Compound  Space group  Case  observed  Theory  Remark  Result
A-type yttrium oxide  -  -  Y2O3 (Ia-3): volume 14.87 Å³/atom (diffraction)  DFT-LDA  -  volume 12.9 Å³/atom
monoclinic ZrSi2O6  C2  +1.2% uniaxial strain parallel to [010]  -  DFT (PBEsol)  -  volume 15.8 Å³/atom
tetragonal Pb2HfTiO6  P4mm  +1% uniaxial strain parallel to [001]  -  r2SCAN+rVV10  -  calculated band gap 2.82 eV
RbCdSb  P4/nmm  -  -  DFT (PBEsol)  -  lowest optical phonon at the zone centre (negative if imaginary) 35.84 cm⁻¹
monoclinic Zn4SiS6  Cc  -  -  revPBE+D3(BJ)  -  calculated band gap 1.87 eV
monoclinic Pb3Nb2O8  C2  -  Pb3Nb2O8 (phase not stated): band gap 2.72 eV  HSE06 hybrid DFT  -  calculated band gap 4.16 eV
alumotantite (aluminum tantalate)  -  under biaxial strain of -1% in the (100) plane  -  HSE06@PBE  doubtful: the k-points may have missed a band edge, or a crossing of bands  calculated band gap 5.26 eV
trigonal YLuAl2O6  P-3m1  -3.6% biaxial (0001) strain at constant perpendicular cell length  -  MACE-MPA-0 (machine-learned potential)  without LO-TO splitting  top optical phonon 864 cm-1
hexagonal NbCu  P63/mmc  -  -  DFT (PBEsol)  -  lattice constant a 3.975 Å; lattice constant c 4.661 Å; density 8.146 g/cm³; mean distance to the nearest neighbour 2.452 Å
beta-zinc metaphosphate  -  -  -  DFT (PBEsol)  -  shortest distance from O to its first shell of neighbours 1.488 Å; longest distance from O to its first shell of neighbours 1.615 Å
zincblende zinc sulfide  -  [001], [110] shear strain component = +0.75%  -  Stillinger-Weber (force field)  -  energy relative to the unstrained cell 0.083 meV/atom; shear stress 0.218 GPa
monoclinic SnSi2N4  P21/m  -  -  GLLB-SC  -  calculated band gap 3.99 eV
rhombohedral ordered Cd0.5Zn0.5Se  R3m  under biaxial strain of +4.5% in the (0001) plane  -  PW91  -  volume 28.3 Å³/atom
tetragonal GeBiGaSe4  I-4m2  external pressure of 4 GPa  -  DFT (PBE)  -  lattice constant a 5.593 Å; lattice constant c 10.62 Å; density 6.674 g/cm³; mean distance to the nearest neighbour 2.688 Å; shortest distance from Ga to its first shell of neighbours 2.550 Å; longest distance from Ga to its first shell of neighbours 2.804 Å
RuNbO4  Cmmm  -  -  MACE-MPA-0 (machine-learned potential)  -  volume 11.7 Å³/atom
Ba4AlFeNb2O12  Amm2  +4.5% uniaxial strain along [010], other dimensions held  -  DFT (PBE)  doubtful  longest distance from Ba to its first shell of neighbours 3.085 Å
monoclinic Ga4SbP3As2  Cm  -  -  PET-OMAD-S (machine-learned potential)  -  volume 22.7 Å³/atom
Zn2NCl  P3m1  -  -  DFT-LDA  -  volume 15.7 Å³/atom
tetragonal PbTiO3  P4mm  -  -  HSE06 hybrid DFT  -  calculated band gap 3.20 eV
orthorhombic MnFePtNi9  Amm2  -  -  DFT (PBEsol)  -  energy of formation -0.06 eV/atom
titanium dioxide(B)  C2/m  +2% uniaxial strain parallel to [010]  unstrained TiO2 (P42/mnm): volume 10.39 Å³/atom (diffraction)  PET-OMAD-S (machine-learned potential)  -  volume 11.9 Å³/atom
SnSrZr2O6  Amm2  -  -  vdW-DF2  doubtful  mean electron mass 0.76 m_e
CoTaO4  I41md  -  -  PBE+U  -  largest spin moment on one atom 3.060 μB
monoclinic Sn5Si7  Cm  under biaxial strain of +2% in the (001) plane  -  PET-OMAD-S (machine-learned potential)  -  volume 26.1 Å³/atom
monoclinic IrCoNi6Si8  Pm  -  -  MACE-MPA-0 (machine-learned potential)  -  energy of formation -0.54 eV/atom
CaC2-type barium peroxide  -  [001], [100] shear strain component = +1.8%  -  PET-OMAD-S+D3(BJ) (machine-learned potential)  -  energy relative to the unstrained cell 0.440 meV/atom; shear stress 0.506 GPa
trigonal PtNiAl  P3m1  -  -  PET-OMat-S (machine-learned potential)  -  volume 13.7 Å³/atom
GaVS4  Cmcm  +1.6% biaxial strain in the (001) plane  -  GW (G0W0@PBE)  -  calculated band gap 1.21 eV
ordered W0.5Mo0.5Se2  -  freestanding sheet, uniaxial ΔL/L0 = +0.75% along the in-plane direction orthogonal to a shortest lattice vector  -  HSE06@PBE  -  ionization energy 5.35 eV
trigonal MgZn4CuO6  P3m1  -  -  DFT (PBE)  -  density of states within about 0.4 eV of the Fermi level 0.243 states/eV per atom; spin polarisation near the Fermi level -32.78 %; largest spin moment on one atom 0.310 μB
tetragonal Co3Pt2Ni2  I4/mmm  -  -  r2SCAN meta-GGA  -  calculated band gap 0.00 eV
hexagonal ordered W0.5Mo0.5Te2  P-6m2  +4.5% biaxial (0001) strain at constant perpendicular cell length  -  WC  -  mean electron mass 0.69 m_e